First-principles data

Task: estimate the PBEsol+SOC result for orthorhombic ZnAl2Ir6Nb3Ca3 (F222, No. 22).
Answer: computed electronic band gap 0.00 eV

Task: estimate the MS-B86bl result for orthorhombic Sc3SeS2(001) (Immm, No. 71) (film thickness 5.6 Å).
Answer: computed electronic band gap 0.00 eV

Task: estimate the HSE result for trigonal PbLiRbCl6(11-20) (P312, No. 149) (film thickness 9.9 Å).
Answer: computed electronic band gap 1.56 eV

Q: What does HSE give for cubic RuV2Ti(110) (F-43m, No. 216) (film thickness 8.5 Å)?
A: The computed electronic band gap is 0.00 eV.

Q: What does MVS give for monoclinic Cd2V2O7 (cadmium pyrovanadate) (C2/m, No. 12)?
A: The computed electronic band gap is 3.12 eV.

Q: What does HSE03 give for monoclinic ZnMgSiO4 (Cm, No. 8)?
A: The computed electronic band gap is 3.91 eV.

Task: estimate the r²SCAN result for orthorhombic Al6Ag2CuCo6 (Fmmm, No. 69).
Answer: computed electronic band gap 0.00 eV

Q: What does GGA-PBEsol give for the (010) surface of Sc3GaAlN5 (Imm2) (4.4 Å film)?
A: The computed electronic band gap is 1.11 eV.

Task: estimate the r2SCAN0 result for monoclinic Sn2Pt3Pd5Zr8Ge2Si4 (Cm, No. 8).
Answer: computed electronic band gap 1.67 eV

Q: What does GGA-PBEsol give for orthorhombic InAuLa(001) (Pnma, No. 62) (film thickness 12.3 Å)?
A: The computed electronic band gap is 0.00 eV.

Task: estimate the revPBE0 result for CsKAcBiTe4 (P2/m).
Answer: computed electronic band gap 2.63 eV

Q: What does LDA give for orthorhombic GaCd2AgO4 (Aem2, No. 39)?
A: The computed electronic band gap is 0.00 eV.

Q: What does MS-PBEl give for a sheet of MoReSe4 (Pmmn) (2 layers)?
A: The computed electronic band gap is 0.00 eV.

Q: What does GGA-PBEsol give for monoclinic IrCuS2 (P2_1/m, No. 11)?
A: The computed electronic band gap is 0.71 eV.

Task: estimate the GGA-PBEsol result for the (100) surface of V8Ni (I4/mmm) (13.0 Å film).
Answer: computed electronic band gap 0.00 eV

Task: estimate the HISS result for the (010) surface of CdZnS2 (Pmc21) (6.9 Å film).
Answer: computed electronic band gap 3.49 eV

Task: estimate the optPBE-vdW result for the (10-10) surface of Zr6SiSb2 (P-62m) (6.5 Å film).
Answer: computed electronic band gap 0.00 eV

Q: What does GGA-PBEsol give for tetragonal Ru5TaTi4(110) (P4/mmm, No. 123) (film thickness 4.3 Å)?
A: The computed electronic band gap is 0.00 eV.

Q: What does HSE give for tetragonal InCuMg2S4(100) (I-42m, No. 121) (film thickness 5.6 Å)?
A: The computed electronic band gap is 2.10 eV.

Task: estimate the mBEEF result for the (110) surface of NiAu4 (I4/m) (13.4 Å film).
Answer: computed electronic band gap 0.00 eV

Q: What does PBE0@PBE give for a two-dimensional (2D) nanosheet of trigonal Ga2TeSe (P3m1, No. 156) (3 ML)?
A: The computed electronic band gap is 1.90 eV.
Experimentally, GaTe0.5Se0.5 (alloy, monoclinic, C2/m) has a band gap of 1.8 eV (nanostructure, photoluminescence).

Q: What does GGA-PBEsol give for orthorhombic AgBaSi(100) (Immm, No. 71) (film thickness 8.9 Å)?
A: The computed electronic band gap is 0.00 eV.

Q: What does GGA-PBEsol give for monoclinic Co3Sc6As2P (C2, No. 5)?
A: The computed electronic band gap is 0.00 eV.

Task: estimate the HSE result for thortveitite-type dicalcium diarsenate.
Answer: computed electronic band gap 5.76 eV

Task: estimate the HSE result for rocksalt strontium monosulfide(001) (Fm-3m, No. 225) (film thickness 9.0 Å).
Answer: computed electronic band gap 3.60 eV
When bulk SrS (Fm-3m) is measured, the band gap is 4.1 eV (298 K).

Task: estimate the HSE result for Mg2Rh3Si (Cmmm).
Answer: computed electronic band gap 0.00 eV

Q: What does r²SCAN give for a (001)-cut slab of CaRuO3 (calcium ruthenium trioxide) (roughly 8 Å in thickness, outermost O sites occupied by Se)?
A: The computed electronic band gap is 0.00 eV.

Q: What does N12-SX give for the (100) surface of MgCd4S5 (I-4m2) (6.2 Å film)?
A: The computed electronic band gap is 2.92 eV.

Task: estimate the TASK result for orthorhombic PdNiTi2Hf2 (Pmn2_1, No. 31).
Answer: computed electronic band gap 0.00 eV

Q: What does HSE give for orthorhombic GaTa4Te2Se2S4 (Imm2, No. 44)?
A: The computed electronic band gap is 0.00 eV.

Task: estimate the HSE result for cubic GaAgPtMg (F-43m, No. 216).
Answer: computed electronic band gap 0.00 eV

Q: What does r²SCAN give for the (010) surface of monoclinic RbO3 (rubidium ozonide) (P2_1/c, No. 14) (film thickness 8.5 Å)?
A: The computed electronic band gap is 0.00 eV.